First-principles data

## SnAg (#187)
r2SCAN meta-GGA results
calculated E_gap: 0.00 eV

## InScYN3 (#44)
WC results
calculated E_gap: 1.09 eV

## TiCO4 (#186)
GGA-PBEsol results
minimum optical phonon frequency ω_min at the Γ point (imaginary modes negative): -73.52 cm-1
average ε_∞: 3.228
zero-frequency electronic refractive index (directional average): 1.796
extraordinary minus ordinary refractive index: 0.008

## WS2, ultrathin sheet, +1% equibiaxial in-plane strain
GFN1-xTB (tight binding) results
strain energy E_s: 2.408 meV/atom
average in-plane stress (tensile positive): 1.266 N/m

## K2GeBr6 (#128)
PBE+D3(BJ) results
remark: doubtful: it includes the strain energy of another functional's geometry
ΔE_f: -1.35 eV atom⁻¹

## NbPF (#65)
r2SCAN meta-GGA results
N(E) within ~0.2 eV of E_F: 0.404 states/eV per atom

## BaCsI3 (#221)
GGA-PBEsol results
bulk modulus: 13 GPa

## AlFeBi2O6 (#146), under uniaxial strain of +3% in the [0001] direction
GGA-PBE results
remark: doubtful
electron effective mass: 6.90 m_e

## ordered Hf0.5Zr0.5MoSi (#26), +1.6% equibiaxial strain in (001)
r2SCAN meta-GGA results
largest Mo–ligand distance in the first coordination shell: 2.754 Å
out-of-plane strain ε_⊥ for the (001) orientation: -1.260 %

## WHfO5 (#31)
WC results
remark: doubtful
hole effective mass (harmonic mean over directions): 3.228 m_e

## FeSi (#12)
revPBE results
N(E) within ~0.2 eV of E_F: 0.621 states/eV per atom
spin polarisation in the vicinity of the Fermi level: -24.58 %
maximum atom-resolved spin moment: 1.518 μ_B

## InGaO3 (#161)
DFT-LDA results
ΔE_f: -1.95 eV atom⁻¹

## WN (#194)
GGA-PBEsol results
mass density: 16.55 g/cm3
avg. NN distance r_NN: 2.173 Å
unit cell dimension a: 2.823 Å
lattice parameter c: 5.749 Å
average distance from the W site to its 6 nearest neighbors: 2.173 Å
expt.: WN (phase not stated): density 15940 kg/m³

## NiPt3Pd2Au2 (Fmm2)
GGA-PBE results
total magnetic moment per atom: 0.20 μ_B/atom

## Ti5ZrN6 (#12), +2.4% strain along the [100] axis, no transverse cell relaxation
GGA-PBE results
N(E) within ~0.4 eV of E_F: 0.433 states/eV per atom
strain energy E_s: 8.232 meV/atom
uniaxial stress (tension positive): 10.87 GPa

## Sr3Ge2As4 (#14), +2% equibiaxial strain in (001)
GGA-PBEsol results
strain energy E_s: 4.628 meV/atom
mean in-plane normal stress in the tension-positive convention: 1.389 GPa

## PbSe, sheet, -1% uniaxial strain in its plane, at right angles to a shortest lattice vector
PET-OMat-S (machine-learned potential) results
strain energy E_s: 0.468 meV/atom
in-plane uniaxial stress (+ tensile, − compressive): -0.306 N/m

## ordered Si0.75Ge0.25O2 (#47), under uniaxial strain of +1.5% in the [100] direction
GGA-PBEsol results
electron effective mass: 0.41 m_e

## NiCO3 (#167), spin-polarized, FM
GGA-PBEsol results
maximum atom-resolved spin moment: 1.600 μ_B
expt.: NiCO3 (R-3c): ordered moment 1.9 μB (for Ni, at 4.5 K, by neutron diffraction, on a powder)

## ordered Ge0.5Si0.5O2 (#5), under uniaxial strain of -1.5% in the [100] direction
PET-MAD-S 1.6 (machine-learned potential) results
strain energy E_s: 0.669 meV/atom
uniaxial stress (tension positive): -0.907 GPa

## ZnS (#194)
DFT-LDA results
atomic volume: 15.8 A^3/atom
expt.: ZnS (8-layer polytype, P63mc): volume 19.71 Å³/atom (diffraction)

## ZnSnCdO3 (#99)
r2SCAN meta-GGA results
hole effective mass (harmonic mean over directions): 0.844 m_e

## CuBa2Tl2O6 (#139), under biaxial strain of +2.25% in the (100) plane, other dimensions fixed
GGA-PBE results
total magnetic moment per atom: 0.02 μ_B/atom

## CdCa2H6 (#139)
PET-OMAD-S (machine-learned potential) results
minimum optical phonon frequency ω_min at the Γ point (imaginary modes negative): -305.4 cm-1